ordered Mg0.25Cd0.5Zn0.25S(11-20) surface [P3m1, #156] (4.0 Å film) was studied in PW91, where its electron affinity (EA) equals 3.32 eV.
Within PBE0@PBE, tetragonal AgGaS2(110) surface (10.0 Å film) is found to have an electron affinity (EA) of 3.64 eV.
Within PBEsol, wurtzite ZnTe(10-10) surface (14.8 Å film) is found to have an electron affinity (EA) of 3.55 eV. As measured, ZnTe (zincblende, F-43m) has an electron affinity of 3.53 eV (300 K).
Within LDA, a sheet of LaNbN2Cl2 [R3m, #160] (2 layers) (remark: doubtful) is found to have an electron affinity (EA) of 5.90 eV.
cubic BAs(110) surface [F-43m, #216] (16.9 Å film) was studied in PBE, where its electron affinity (EA) equals 4.78 eV.
antifluorite Mg2Ge(111) surface (7.3 Å film) was studied in rSCAN, where its electron affinity (EA) equals 2.54 eV.
Within rev-vdW-DF2, a sheet of orthorhombic SnSe [Pnma, #62] (3 layers) is found to have an electron affinity (EA) of 3.83 eV. In experiments on SnSe (orthorhombic (GeS-type, Pnma)), the electron affinity is 4.03 eV ((100) face, photoemission plus optical absorption).
A sheet of Bi2Te2S [R-3m] (1 layer) was studied in LDA, where its electron affinity (EA) equals 4.72 eV.